Calculated properties

A slab cut parallel to the (001) plane of Au2Ba3Ge4 (about 9 Å thick (on the ordered crystal's own axes)) was studied in HSE06, where its electronic density of states near the Fermi level (within about 0.2 eV) equals 0.533 states/eV per atom.
the tetragonal Cu4Pd4Mn(100) surface in I4/mmm, No. 139 (7.9 Å film) was studied in r2SCAN, where its calculated band-gap energy equals 0.00 eV.
Cl on the S site (Cl_S) (site 1 of 3) in trigonal SnHfS3Te in P3m1, No. 156 (1 in 12) was studied in rVV10, where its electronic density of states near the Fermi level (within about 0.4 eV) equals 0.515 states/eV per atom.
orthorhombic Hg4PbSe5 in Imm2, No. 44 was studied in r2SCAN, where its formation energy equals -0.28 eV atom⁻¹.
tetragonal ReMnSr2Si2 in P-4m2, No. 115 was studied in r2SCAN, where its theoretical density equals 5.194 g/cm³, its mean NN distance equals 2.699 Å, its Mn–neighbour distance averaged over the 4 closest atoms equals 2.438 Å and its Re–neighbour distance averaged over the 4 closest atoms equals 2.438 Å.
Within HISS+SOC, a slab cut parallel to the (100) plane of AuPtLaSi2 (about 11 Å thick (on the ordered crystal's own axes), with Cu for the outermost Au) is found to have a calculated band-gap energy of 0.00 eV.
Within PET-OMat-S (machine-learned potential), Pd6ZnSi in I4/mmm is found to have a bulk modulus B of 160 GPa.
Within HSE06, a neutral O vacancy (site 6 of 6) in Sr2H3B5O11 in C2 (42-atom cell) is found to have a mean outward displacement of first-shell atoms from the defect site of -0.188 Å and a max. displacement of host atoms of 0.258 Å.
the tetragonal Sn4AuNi(101) surface in P4/mmm, No. 123 (3.7 Å film) was studied in PBEsol, where its surface formation energy equals 0.60 J/m2.
cubic PtFeTiLi in F-43m, No. 216 was studied in PBEsol, where its θD^el equals 333.8 K.
orthorhombic Ru2BaSb2 in Fmmm, No. 69 was studied in r2SCAN, where its cell parameter a equals 6.316 Å, its b equals 6.317 Å, its lattice parameter c equals 12.34 Å, its theoretical density equals 7.864 g/cm³, its mean NN distance equals 2.791 Å and its Ba–neighbour distance averaged over the 16 closest atoms equals 3.720 Å.
Within r2SCAN, La3CuAl3Si2 in P-62m is found to have a cell parameter a of 7.231 Å, a lattice parameter c of 4.391 Å, a theoretical density of 5.156 g/cm³, a mean NN distance of 2.835 Å and a Cu–neighbour distance averaged over the 9 closest atoms of 2.805 Å.
A neutral vacant Pd site (Va_Pd) in cubic BiAuPdPt in F-43m, No. 216 (32-atom cell) was studied in PBEsol, where its mean outward displacement of first-shell atoms from the defect site equals -0.037 Å and its max. displacement of host atoms equals 0.052 Å.
the tetragonal ordered Mg0.2Hg0.8Se(100) surface in I-4m2, No. 119 (8.7 Å film) was studied in BEEF-vdW, where its ionization potential (IP) equals 5.71 eV.
The neutral Li interstitial (Li_i) in trigonal RbCsTeF6 in P3, No. 143 (27-atom cell, from the pure elements) was studied in SevenNet-0 (machine-learned potential), where its formation enthalpy equals -2.50 eV.
P on the C site (P_C) in cubic Al2Ta3C in P4132, No. 213 (1 in 4) was studied in MACE-MPA-0 (machine-learned potential), where its ΔE_sub equals 0.81 eV.
Within LDA, the tetragonal Cu2CaAs2(100) surface in P4/nmm, No. 129 (8.2 Å film) is found to have a work function Φ of 4.50 eV.
Within r2SCAN+rVV10, monoclinic SnTl2F2Br2Cl2 in C2/m, No. 12 is found to have a V/N of 25.6 Å3/atom.
La on the Sr site (La_Sr) in tetragonal Ag2CaSr2 in P4/mbm, No. 127 (1 in 12) was studied in vdW-DF-cx, where its electronic density of states near the Fermi level (within about 0.4 eV) equals 0.683 states/eV per atom.
the orthorhombic Bi2Se2Te(100) surface in Immm, No. 71 (6.4 Å film) was studied in HSE12s, where its calculated band-gap energy equals 0.00 eV. Measurements on bulk Bi2Se2Te (alloy, R-3m) find a band gap of 0.25 eV (ARPES at 10-80 K).
Al on the In site (Al_In) in cubic InCu4Mg in F-43m, No. 216 (1 in 4) was studied in MACE-MPA-0 (machine-learned potential), where its ΔE_sub equals -0.05 eV.
A (0001) film of Pt2In3 (about 11 Å thick, with Ga for the outermost In) was studied in LDA (remark: doubtful), where its work function Φ equals 5.00 eV.
Within r2SCAN, Zn substituting for Mg in CaMgIn in I4/mmm (1 in 10) is found to have a ΔE_sub of 0.21 eV.
Ti on the W site (Ti_W) in tetragonal Mo4WNb3 in P4/mmm, No. 123 (1 in 4) was studied in r2SCAN, where its electronic density of states near the Fermi level (within about 0.4 eV) equals 0.629 states/eV per atom.
Within evGW@r2SCAN, monoclinic AlGa4In3As8 in Pm, No. 6 is found to have a calculated band-gap energy of 0.78 eV.
Within PBE0, a neutral vacant Ge site (Va_Ge) (6-fold site) in monoclinic ZnCdGeO4 in Cm, No. 8 (28-atom cell) is found to have a calculated E_LUMO − E_HOMO of 1.916 eV, a cell spin magnetic moment of 4 Bohr magnetons and a largest local magnetic moment (spin contribution) of 0.837 Bohr magnetons.
K5LiSb2 in R-3m was studied in SG4, where its calculated band-gap energy equals 0.56 eV.
The (100) surface of SrIrPdGa2 in P4/nmm (4.3 Å film) was studied in PBEsol (remark: doubtful), where its electronic density of states near the Fermi level (within about 0.2 eV) equals 0.487 states/eV per atom.
A neutral Xe interstitial in Ac3O4I in P4/mmm (32-atom cell) was studied in revPBE0, where its calculated widest DOS gap near the Fermi level EF equals 4.511 eV and its calculated E_LUMO − E_HOMO equals 4.511 eV.
Au on the Pd site (Au_Pd) (6-fold site) in orthorhombic Pd3MgO6 in Cmmm, No. 65 (1 in 12) was studied in PBE0, where its calculated E_LUMO − E_HOMO equals 1.630 eV, its cell spin magnetic moment equals 1 Bohr magnetons and its largest local magnetic moment (spin contribution) equals 0.347 Bohr magnetons.
Within r2SCAN, N substituting for O (4-fold site) in KAgCO3 in Ibca (1 in 12) is found to have a ΔE_sub of 3.94 eV.
the orthorhombic ordered Sc0.5In0.5N(010) surface in Pmc21, No. 26 (12.2 Å film) was studied in HISS, where its calculated minimum direct band gap equals 3.255 eV.